First-principles data

Task: estimate the MGGAC result for Hf2Zr3Rh3 (space group Immm).
Answer: calculated band-gap energy 0.00 eV

Task: estimate the SevenNet-0 (machine-learned potential) result for a neutral oxygen-site vacancy (site 1 of 4) in orthorhombic MgZn₆O₇ (space group Imm2) (28-atom supercell, elemental reference states).
Answer: formation enthalpy 5.41 eV

Task: estimate the r²SCAN result for an orthorhombic Li₄CuNBr₂(100) slab (space group Immm) (9.1-Å-thick slab).
Answer: vacuum work function 3.20 eV

Q: What does r²SCAN give for a tetragonal Y₂SiSe(101) slab (space group I4₁/amd) (10.3-Å-thick slab)?
A: The γ_surf is 0.96 J m⁻².

Task: estimate the HSE06 result for the (010) surface of Mg2HgSe3 (space group Cc) (19.1 Å film).
Answer: calculated band-gap energy 2.38 eV

Task: estimate the HSE06 result for the (010) surface of MgCdSe2 (space group Cm) (4.3 Å film).
Answer: average nearest-neighbor distance 2.519 Å, slab thickness d between the centres of the outermost atoms 2.623 Å and smallest interatomic separation 2.493 Å

Task: estimate the HSE06 result for a tetragonal AgSn₄Sb₅(110) slab (space group I4/mmm) (12.0-Å-thick slab) (remark: doubtful).
Answer: density of states within about 0.2 eV of the Fermi energy 0.360 states/eV per atom

Q: What does HSE06 give for bromine on the sulfur site in orthorhombic Be₃ZnS₂Se₂ (space group Cmm2) (1 of 8 replaced)?
A: The calculated largest energy gap near the Fermi level is 3.315 eV and the calculated energy gap between occupied and unoccupied states is 0.000 eV.

Q: What does LDA give for a neutral Sn-on-Se antisite in SnSSe (space group P63mc) (24-atom cell, from the pure elements) (remark: doubtful: a label or description may not fit the structure that was computed)?
A: The formation enthalpy is 0.69 eV.

Q: What does r²SCAN+D3(BJ) give for bromine on the sulfur site (site 6 of 8) in monoclinic MoReS₄ (space group Pm) (1 of 16 replaced)?
A: The length of lattice vector a is 6.471 Å, the length of lattice vector b is 3.110 Å, the lattice parameter c is 11.31 Å, the mean dopant–neighbour distance over the 3 closest atoms is 2.617 Å and the change in average atomic volume is 1.466 %.

Q: What does PBEsol give for monoclinic platinum triiodide (space group C2/c)?
A: The mean atomic volume is 32.3 Å³/atom.

Q: What does HSE06 give for Ti12Zn3Sn (space group Im-3m)?
A: The calculated band-gap energy is 0.00 eV.

Q: What does r²SCAN give for Re substituting for Ge in A15 Mo3Ge (space group Pm-3n) (1 in 8)?
A: The length of lattice vector a is 4.945 Å, the mean dopant–neighbour distance over the 12 closest atoms is 2.773 Å and the change in average atomic volume is 0.638 %.

Q: What does MS1 give for Pb substituting for Mo in Zr6MoAg (space group C2/m) (1 in 4)?
A: The density of states within about 0.4 eV of the Fermi energy is 1.033 states/eV per atom.

Q: What does r²SCAN+rVV10 give for a neutral Co vacancy in TiCoAl (space group I4mm) (27-atom cell, from the pure elements)?
A: The formation enthalpy is 1.27 eV.

Task: estimate the MACE-MPA-0+D3(BJ) (machine-learned potential) result for tetragonal CuAgTlAlS₄ (space group I-4).
Answer: enthalpy of formation -0.54 eV atom⁻¹

Q: What does PBEsol give for monoclinic Sc₆PtSe₅ (space group C2/m)?
A: The enthalpy of formation is -1.59 eV atom⁻¹.

Task: estimate the PBEsol result for a tetragonal ordered Ba₁.₅Ca₀.₅Mg(110) slab (space group P4/mmm) (9.0-Å-thick slab).
Answer: γ_surf 0.45 J m⁻²

Q: What does PBEsol give for triclinic Cd₂Be₄Se₅S (space group P1)?
A: The mean atomic volume is 19.5 Å³/atom.

Task: estimate the SCAN+rVV10 result for trigonal Cs₂MgCrH₆ (space group P-3m1).
Answer: electron effective mass m* 1.62 m0

Task: estimate the r²SCAN+D3(BJ) result for triclinic Cs₃KH₄S₂Se₂ (space group P1).
Answer: harmonic mean of the directional hole effective masses 1.145 m0

In experiments on Cu2CoSnSe4 (I-42m), a = 5.668, c = 11.315 Å (X-ray powder diffraction).
Q: What does r²SCAN give for stannite-type copper cobalt tin selenide?
A: The length of lattice vector a is 5.661 Å and the lattice parameter c is 11.28 Å.

Q: What does HSE06 give for a tetragonal BeHg₃S₄(100) slab (space group I-42m) (8.4-Å-thick slab)?
A: The calculated minimum direct band gap is 1.842 eV.

Q: What does HISS give for a tetragonal ScFe₄Si₂(001) slab (space group P4₂/mnm) (9.3-Å-thick slab)?
A: The density of states within about 0.2 eV of the Fermi energy is 0.269 states/eV per atom, the degree of spin polarisation around E_F is 20.67 % and the highest spin magnetic moment among all atomic sites is 3.111 μ_B.

Task: estimate the PBEsol result for rhombohedral Fe₂CoNi₂ (space group R-3m) (remark: without LO-TO splitting).
Answer: maximum zone-center phonon frequency (no LO-TO splitting) 308 cm-1

Task: estimate the mBJ result for monoclinic Mg₂Cd₃STe₄ (space group Cm).
Answer: calculated largest energy gap near the Fermi level 1.992 eV and calculated energy gap between occupied and unoccupied states 1.992 eV

Task: estimate the r²SCAN+rVV10 result for PbCdSn2S4 (space group Pm) (remark: doubtful: the gap is so narrow that the bands may be inverted).
Answer: harmonic mean of the directional hole effective masses 0.205 m0

Task: estimate the optB88-vdW result for zirconium on the niobium site in hexagonal Nb₃S₄ (space group P6₃/m) (1 of 12 replaced) (remark: doubtful: it includes the strain energy of another functional's geometry).
Answer: substitutional energy -1.09 eV

Task: estimate the r²SCAN+D3(BJ) result for a two-dimensional structure of trigonal ordered HfS₁.₅Se₀.₅ (space group P-3m1) (1-layer slab).
Answer: electron affinity (EA) 5.14 eV

Q: What does HSE06 give for monoclinic CsRb₃RhO₄ (space group Cm)?
A: The net magnetization is 0.33 μB/atom.

Q: What does PBEsol give for cubic InNiBi (space group F-43m)?
A: The K_0 is 85 GPa.

Task: estimate the LDA result for niobium on the tantalum site in monoclinic Ti₃Ta₂C₄ (space group C2/m) (1 of 6 replaced).
Answer: density of states within about 0.4 eV of the Fermi energy 0.343 states/eV per atom